beta-gallium selenide [No. 194], Se-site Bi, -0.8% equibiaxial strain parallel to (0001), Bi doping level 6.25%; optB86b-vdW (remark: doubtful: the moment doesn't fit the electron count, so bands are partly filled on this k-mesh); net spin moment of the cell 0.556 μB; largest spin moment on one atom 0.161 μB
orthorhombic titanium monosilicide (TiSi) [No. 65], (010) surface, film thickness 10.3 Å; MACE-MPA-0 (machine-learned potential); surface energy 1.2 J/m²
orthorhombic potassium rubidium palladium telluride KRbPd3Te4 [No. 43]; DFT (r2SCAN); volume 31 Å³ per atom
chalcopyrite copper indium diselenide [No. 122], (110) surface, film thickness 8.2 Å; DFT (LDA); electron affinity 4.5 eV [experimental value: CuInSe2 (chalcopyrite, I-42d): electron affinity 4.58 eV (300 K)]
tetragonal copper tin oxide CuSnO2 [No. 99], isolated sheet, 1-layer; rev-vdW-DF2 (remark: doubtful); cleavage energy 0.3 J/m²
fcc copper, (111) surface, film thickness 16.8 Å; PW91 (remark: doubtful: it includes the strain energy of another functional's geometry); surface energy 1.2 J/m² [experimental value: Cu (Fm-3m): mean surface energy 1.65 J/m² (solid-vapour)]
hexagonal boron nitride (BN) [No. 187], isolated sheet, 3-layer; hybrid DFT (HSE06); theoretical band gap 5.8 eV [experimental value: BN (P-6m2): optical gap 5.83 eV (film, 1 layer, UV-vis absorption)]
hexagonal molybdenum phosphide (MoP) [No. 187], (11-20) surface, film thickness 8.1 Å; DFT-PBEsol; density of states within about 0.2 eV of the Fermi level 0.933 states/eV per atom
monoclinic intermetallic Ta2NbW3 [No. 6]; PET-OMat-S (machine-learned potential); volume 17 Å³ per atom
trigonal Sn2SSe3 [No. 156], neutral Se vacancy (site 2 of 3), 24-site supercell, all Δμ = 0 relative to the elemental phases; r2SCAN+rVV10 (remark: doubtful: it includes the strain energy of another functional's geometry); defect formation energy 1.6 eV
monoclinic thallium indium bismuth fluoride TlInBi2F8 [No. 8]; SevenNet-0 (machine-learned potential); highest zone-centre vibration of the computed cell 432.6 cm⁻¹; energy of mixing from TlBiF4 and InBiF4 in the P21 structure -3.839 meV/atom
trigonal magnesium cadmium zinc sulfide Mg2CdZnS4 [No. 156]; DFT-PBE; hole mass (harmonic mean over directions) 0.592 m_e; shear modulus (Hill average) 20.42 GPa; Young's modulus (Hill average) 54.79 GPa; elastic constant C11 86.33 GPa; elastic constant C12 46.07 GPa
tetragonal PZT 50/50 (Pb2ZrTiO6) [No. 123]; DFT (r2SCAN); volume 13 Å³ per atom
triclinic CdZnAsPS6 [No. 1]; PBE+D3(BJ); theoretical band gap 1.7 eV
4Hb-TaSe2 [P63/mmc], sheet, 1 layer; r2SCAN+D3(BJ); mean distance to the nearest neighbour 2.594 Å; height between the outermost atoms 3.258 Å; lattice constant a 3.497 Å
tetragonal indium gallium antimonide InGaSb2 [No. 115], neutral Sb vacancy (next to 4 In), 24-site supercell, all Δμ = 0 relative to the elemental phases; PET-OMat-S+D3(BJ) (machine-learned potential); defect formation energy 1.7 eV